Calculated properties

Experimentally, Si2N2O (Cmc21) has a = 8.872, b = 5.492, c = 4.849 Å (diffraction, on the paper's own axes). Experimentally, unstrained Si2N2O (Cmc21) has a density of 2.8 g/cm³ (theoretical (fully dense) density). According to PBE, sinoite (disilicon dinitride oxide) (-1% axial strain in the [001] direction) has a unit-cell parameter a of 8.979 angstrom, a unit-cell parameter b of 5.553 angstrom, a unit cell dimension c of 4.847 angstrom, a crystallographic density Dx of 2.754 g cm⁻³, an average nearest-neighbour interatomic distance of 1.675 angstrom and a minimum first-shell distance around O of 1.640 angstrom.